DFT results

At the GGA-PBEsol level, InPt5 (P-62m) (biaxially strained by +1.6% in the (0001) plane) (remark: without LO-TO splitting) shows a highest zone-center phonon frequency of 185 cm⁻¹.

According to GGA-PBEsol, Ga4Ta2Sc (I4/mmm) (remark: without LO-TO splitting) has a highest zone-center phonon frequency of 278 cm⁻¹.

According to AM05, ZnHfN2 (I-42d) (remark: without LO-TO splitting) has a highest zone-center phonon frequency of 751 cm⁻¹.

At the r²SCAN level, In2CuAsSe2 (I-4m2) (biaxially strained by -3% in the (001) plane) (remark: without LO-TO splitting) shows a highest zone-center phonon frequency of 233 cm⁻¹.

At the MACE-MPA-0 (machine-learned potential) level, Pd5TiSi4 (P4/mmm) (remark: without LO-TO splitting) shows a highest zone-center phonon frequency of 268 cm⁻¹.

According to PET-MAD-S 1.6+D3(BJ) (machine-learned potential), RbNa2CuO2 (I4mm) (remark: without LO-TO splitting) has a highest zone-center phonon frequency of 623 cm⁻¹.

At the GGA-PBEsol level, GaCsSe2 (C2/c) (remark: without LO-TO splitting) shows a highest zone-center phonon frequency of 283 cm⁻¹.

According to GGA-PBEsol, PbPt10Ge (P-1) (remark: without LO-TO splitting) has a highest zone-center phonon frequency of 212 cm⁻¹.

According to r²SCAN, WTiSi2C4 (P3m1) (remark: without LO-TO splitting) has a highest zone-center phonon frequency of 859 cm⁻¹.

According to SevenNet-0 (machine-learned potential), ZrHfN2 (Pmma) (remark: without LO-TO splitting) has a highest zone-center phonon frequency of 627 cm⁻¹.

At the SevenNet-l3i5 (machine-learned potential) level, InGa4P3Sb2 (R3m) (remark: without LO-TO splitting) shows a highest zone-center phonon frequency of 349 cm⁻¹.

According to SevenNet-l3i5 (machine-learned potential), SnB2TiS6 (R-3) (remark: without LO-TO splitting) has a highest zone-center phonon frequency of 820 cm⁻¹.

According to r2SCAN+D3(BJ), Mg2H2O3 (P-3m1) (under uniaxial strain of -3% in the [11-20] direction) (remark: without LO-TO splitting) has a highest zone-center phonon frequency of 3896 cm⁻¹.

At the PET-OMat-S (machine-learned potential) level, RhCo3 (Pm-3m) (lattice parameters set to Ir3Rh values) (remark: without LO-TO splitting) shows a highest zone-center phonon frequency of 114 cm⁻¹.

At the MACE-MPA-0 (machine-learned potential) level, GaAl2Co2Si (Imma) (remark: without LO-TO splitting) shows a highest zone-center phonon frequency of 375 cm⁻¹.

According to r²SCAN, Zn3MgSe2Te2 (P3m1) (biaxially strained by -1.2% in the (0001) plane) (remark: without LO-TO splitting) has a highest zone-center phonon frequency of 312 cm⁻¹.

At the r²SCAN level, BiAg2AsO6 (C2) (under uniaxial strain of +2.4% in the [100] direction) (remark: without LO-TO splitting) shows a highest zone-center phonon frequency of 638 cm⁻¹.

At the GGA-PBEsol level, GaBa (R-3m) (+3% strain along the [11-20] axis, no transverse cell relaxation) (remark: without LO-TO splitting) shows a highest zone-center phonon frequency of 210 cm⁻¹.

According to CHGNet 0.3.0 (machine-learned potential), Ga3AlPt4Ge4 (P-43m) (under uniaxial strain of -1% in the [001] direction) (remark: without LO-TO splitting) has a highest zone-center phonon frequency of 158 cm⁻¹.

According to r²SCAN, Bi2SeO6 (Ccce) (remark: without LO-TO splitting) has a highest zone-center phonon frequency of 859 cm⁻¹.

At the PET-OMat-S (machine-learned potential) level, GaCd2LiS4 (I-42m) (remark: without LO-TO splitting) shows a highest zone-center phonon frequency of 323 cm⁻¹.

According to r²SCAN, InAl4As3Bi2 (Imm2) (remark: without LO-TO splitting) has a highest zone-center phonon frequency of 349 cm⁻¹.

At the HSE level, AlAuMg4 (I422) (remark: without LO-TO splitting) shows a highest zone-center phonon frequency of 332 cm⁻¹.

According to PET-OMAD-S (machine-learned potential), B5Al3P5As3 (P3m1) (remark: without LO-TO splitting) has a highest zone-center phonon frequency of 720 cm⁻¹.

At the GGA-PBEsol level, AlIn3NSb3 (Amm2) (applied [010]–[001] shear of +3%) (remark: without LO-TO splitting) shows a highest zone-center phonon frequency of 442 cm⁻¹.

At the HSE06+D3(BJ) level, GaIn3Se2S2 (R3m) (remark: without LO-TO splitting) shows a highest zone-center phonon frequency of 302 cm⁻¹.

According to GGA-PBEsol, AlGa3As2Sb2 (Pmm2) (remark: without LO-TO splitting) has a highest zone-center phonon frequency of 345 cm⁻¹.

At the r²SCAN level, HfS2 (Pbca) (remark: without LO-TO splitting) shows a highest zone-center phonon frequency of 397 cm⁻¹. In experiments on HfS2 (1T, P-3m1), the highest zone-centre phonon is 340.2 cm⁻¹ (300 K, Raman scattering).

According to r2SCAN+rVV10, Sn3TeSe5 (R3) (remark: without LO-TO splitting) has a highest zone-center phonon frequency of 241 cm⁻¹.

At the GGA-PBEsol level, Y2Sc2Se3S (Pm) (remark: without LO-TO splitting) shows a highest zone-center phonon frequency of 335 cm⁻¹.

According to r²SCAN, Au2Ni3Y (P6/mmm) (lattice parameters set to YNi3Cu2 values) (remark: without LO-TO splitting) has a highest zone-center phonon frequency of 380 cm⁻¹.

At the rVV10 level, MoHfS3Te (P3m1) (remark: without LO-TO splitting) shows a highest zone-center phonon frequency of 330 cm⁻¹.